Calculated properties

Compound & Space group & Case & Theory & Volume [A^3/atom] & experiment \\
\hline
KLiAg$_3$NBr$_2$ & R3m, No. 160 & - & r2SCAN meta-GGA & 21.9 & - \\
Sr$_3$Be$_3$Sb$_2$AsH$_3$ & R3, No. 146 & - & GGA-PBEsol & 17.5 & - \\
BaSiP$_2$O$_8$ & C2/m, No. 12 & external pressure of 3 GPa & r2SCAN+D4 & 11.9 & - \\
Li$_4$OBr$_2$ & I4/mmm, No. 139 & - & HSE06 hybrid DFT & 15.0 & - \\
B2 ScZn & Pm-3m & - & HISS & 18.8 & volume 18.80 Å³/atom (diffraction) \\
A15 Ta$_3$Au & Pm$\bar{3}$n, No. 223 & under uniaxial strain of +0.5% in the [001] direction & r2SCAN meta-GGA & 17.7 & unstrained Ta3Au (Pm-3n): volume 17.78 Å³/atom (diffraction) \\
Sr$_3$Be$_3$SbAs$_2$H$_3$ & R3, No. 146 & - & HISS+SOC & 17.1 & - \\
CaLaPd & I4mm, No. 107 & - & r2SCAN meta-GGA & 29.8 & - \\